gillespite (BaFeSi4O10) was studied in revPBE, where its elastic constant C33 equals 87.0 GPa, its elastic constant C44 equals 14.4 GPa and its elastic constant C66 equals 37.2 GPa.
CsCl-type caesium bromide [Pm-3m] was studied in r²SCAN+D4, where its elastic constant C33 equals 31.4 GPa, its elastic constant C44 equals 8.9 GPa and its elastic constant C66 equals 8.9 GPa. Experiment gives it a C44 of 7.5 GPa (CsCl type, single crystal, 298 K).
Within HSEsol, W (wolfram) [Im-3m] is found to have an elastic constant C33 of 619 GPa, an elastic constant C44 of 176 GPa and an elastic constant C66 of 176 GPa. As measured, W (Im-3m) has a C44 of 151.4 GPa (cubic, single crystal, 293 K).
Within vdW-DF3-opt2, cubic cadmium(II) telluride is found to have an elastic constant C33 of 49.2 GPa, an elastic constant C44 of 18.4 GPa and an elastic constant C66 of 18.4 GPa. Experimentally, it has a C44 of 20.44 GPa (zincblende, 300 K).
perovskite potassium zinc trifluoride [Pm-3m] was studied in MS2, where its elastic constant C33 equals 139 GPa, its elastic constant C44 equals 35.7 GPa and its elastic constant C66 equals 35.7 GPa. Experimentally, KZnF3 (Pm-3m) has a C44 of 38.1 GPa.
Within vdW-DF3-opt2, rocksalt caesium hydride [Fm-3m] is found to have an elastic constant C33 of 28.4 GPa, an elastic constant C44 of 4.9 GPa and an elastic constant C66 of 4.9 GPa.
cubic barium metatitanate was studied in rev-vdW-DF2, where its elastic constant C33 equals 305 GPa, its elastic constant C44 equals 125 GPa and its elastic constant C66 equals 125 GPa. Experiment gives it a C44 of 108 GPa (cubic, single crystal, paraelectric phase).
Within optB86b-vdW, cubic perovskite potassium trifluoromanganate [Pm-3m] is found to have an elastic constant C33 of 114 GPa, an elastic constant C44 of 24.5 GPa and an elastic constant C66 of 24.5 GPa. When it is measured, the C44 is 25.6 GPa (cubic, single crystal, Brillouin scattering).
NdScO3 [Pnma] was studied in BEEF-vdW, where its elastic constant C33 equals 267 GPa, its elastic constant C44 equals 84.0 GPa and its elastic constant C66 equals 98.2 GPa.
rocksalt silver monobromide [Fm-3m] was studied in rVV10, where its elastic constant C33 equals 68.5 GPa, its elastic constant C44 equals 7.0 GPa and its elastic constant C66 equals 7.0 GPa. As measured, it has a C44 of 7.28 GPa (rock salt, single crystal).
layered lithium cobalt dioxide [R-3m] was studied in vdW-DF-cx, where its elastic constant C33 equals 226 GPa, its elastic constant C44 equals 68.0 GPa and its elastic constant C66 equals 129 GPa.
B32 LiIn was studied in r²SCAN, where its elastic constant C33 equals 47.4 GPa, its elastic constant C44 equals 37.8 GPa and its elastic constant C66 equals 37.8 GPa. In experiments on LiIn (Fd-3m), the C44 is 26.66 GPa (single crystal, 293 K, ultrasonic).
K2SO4 [Pnma] was studied in HSE06+D3, where its elastic constant C33 equals 65.5 GPa, its elastic constant C44 equals 14.0 GPa and its elastic constant C66 equals 21.7 GPa.
L12 ZrRh3 [Pm-3m] was studied in HSE06+D3, where its elastic constant C33 equals 416 GPa, its elastic constant C44 equals 188 GPa and its elastic constant C66 equals 188 GPa.
tetragonal zircon bismuth vanadium tetraoxide [I4_1/amd] was studied in r²SCAN+rVV10, where its elastic constant C33 equals 293 GPa, its elastic constant C44 equals 38.0 GPa and its elastic constant C66 equals 8.1 GPa.
hexagonal CrH [P63/mmc] was studied in r²SCAN, where its elastic constant C33 equals 197 GPa, its elastic constant C44 equals 109 GPa and its elastic constant C66 equals 101 GPa.
Within rVV10, 1T-stannic sulfide is found to have an elastic constant C33 of 33.3 GPa, an elastic constant C44 of 10.2 GPa and an elastic constant C66 of 41.2 GPa. When it is measured, the C33 is 39 GPa (2H (also labelled 1T), trigonal berndtite, single crystal, 295 K, rho*v_L^2 from time-domain Brillouin scattering velocity).
Within rVV10, cubic sodium chlorate is found to have an elastic constant C33 of 63.0 GPa, an elastic constant C44 of 13.5 GPa and an elastic constant C66 of 13.5 GPa. Measurements on it find a C44 of 11.8 GPa (cubic, single crystal).
rocksalt burnt lime was studied in PBE+D3, where its elastic constant C33 equals 226 GPa, its elastic constant C44 equals 75.8 GPa and its elastic constant C66 equals 75.8 GPa. When it is measured, the C44 is 80.03 GPa (lime, single crystal, 298 K).
Within LAK, RhAs3 [Im-3] is found to have an elastic constant C33 of 210 GPa, an elastic constant C44 of 74.0 GPa and an elastic constant C66 of 74.0 GPa.
antifluorite diberyllium boride was studied in optB86b-vdW, where its elastic constant C33 equals 262 GPa, its elastic constant C44 equals 136 GPa and its elastic constant C66 equals 136 GPa.
LiN3 (lithium azide) [C2/m] was studied in r²SCAN, where its elastic constant C33 equals 150 GPa, its elastic constant C44 equals 3.7 GPa and its elastic constant C66 equals 22.5 GPa.
Within SCAN, B1 hafnium(IV) carbide is found to have an elastic constant C33 of 539 GPa, an elastic constant C44 of 182 GPa and an elastic constant C66 of 182 GPa. Measurements on it find a C44 of 180 GPa.
Within OFR2, Tl3AsSe3 [R3m] is found to have an elastic constant C33 of 30.4 GPa, an elastic constant C44 of 7.5 GPa and an elastic constant C66 of 5.8 GPa. As measured, it has a C33 of 37.2 GPa (acoustic velocity) and a C44 of 8.15 GPa (acoustic velocity).